Simulation summary

Ta substituting for Nb (Ta_Nb) in hexagonal NbWTe4 (P-6m2) (x_Ta = 11.1%) was studied in rev-vdW-DF2 (remark: doubtful: the cells may differ in a second way, such as a distortion that only some of them made, so their differences needn't come from the stated change), where its electronic density of states near the Fermi level (within about 0.4 eV) equals 0.437 states/eV per atom.

The (11-20) facet of HfMoC (#156) (t<sub>film</sub> = 4.7 Å) was studied in RPBE, where its electronic density of states near the Fermi level (within about 0.2 eV) equals 0.628 states/eV per atom.

B2 FeCo (Pm-3m) was studied in optB88-vdW, where its volume equals 11.5 Å^3/atom. In experiments on it, the volume is 11.66 Å³/atom (diffraction).

The (001) facet of CrGeTe<sub>2</sub> (#58) (t<sub>film</sub> = 4.0 Å) was studied in PBEsol, where its electronic density of states near the Fermi level (within about 0.2 eV) equals 0.307 states/eV per atom, its degree of spin polarisation around E<sub>F</sub> equals 99.22 % and its largest single-site spin moment (m<sub>max</sub>) equals 3.623 μ_B.

Within optB88-vdW, the (10-10) surface of NiAs-type PtSn (P63/mmc) (7.1 Å film) (remark: doubtful: it includes the strain energy of another functional's geometry) is found to have an E<sub>surf</sub> of 1.20 J/m².

rocksalt zirconium(IV) carbide (#225) was studied in PBEsol, where its bulk modulus B equals 237 GPa. In experiments on ZrC (Fm-3m), the bulk modulus is 214.2 GPa (NaCl type (B1), 298 K, sample density 6.118 g/cm3).

Within r2SCAN, neutral V<sub>La</sub> in LaNi<sub>2</sub>Si (#166) (calculated in a cell of 32 atoms) is found to have an average outward relaxation of the first-neighbor shell around the defect of -0.007 angstrom and a maximum host-atom displacement of 0.217 angstrom.

Within LDA, the (110) surface of TaNbC2 (P4/mmm) (4.4 Å film) is found to have an electron work function of 3.73 eV.

Pb<sub>Ga</sub> (6-fold site) in GaAlO<sub>3</sub> (#8) (1 in every 6 substituted) was studied in PBE0, where its computed largest energy gap near the Fermi level equals 1.933 eV, its computed E<sub>gap</sub> (HOMO-LUMO) equals 1.548 eV, its total spin magnetic moment of the cell equals 1 μ_B and its largest single-site spin moment (m<sub>max</sub>) equals 0.164 μ_B. Measurements on GaAlO3 (alloy, R-3c) find a band gap of 6.45 eV (film, XPS energy-loss onset).

The (010) facet of CsBaI<sub>3</sub> (#62) (t<sub>film</sub> = 10.5 Å) was studied in WC, where its computed min. direct gap equals 3.999 eV.

ScInGa<sub>2</sub>O<sub>6</sub> (#146) was studied in vdW-DF-cx, where its volume equals 11.2 Å^3/atom.

In<sub>3</sub>AlGa<sub>2</sub>N<sub>6</sub> (#157) was studied in LDA, where its a equals 5.734 angstrom and its unit-cell parameter c equals 5.443 angstrom.